Simulation summary

Calculations on spinel MgRh2O4 (Fd-3m) with MACE-MPA-0 (machine-learned potential) yield an average volume per atom of 12 Å³/atom. In the lab, it shows a volume of 11.08 Å³/atom (diffraction). With PBEsol+U, we obtain for Li$_{8}$TiGeO$_{8}$ (Amm2) a m$_{e}$* of 0.79 m0.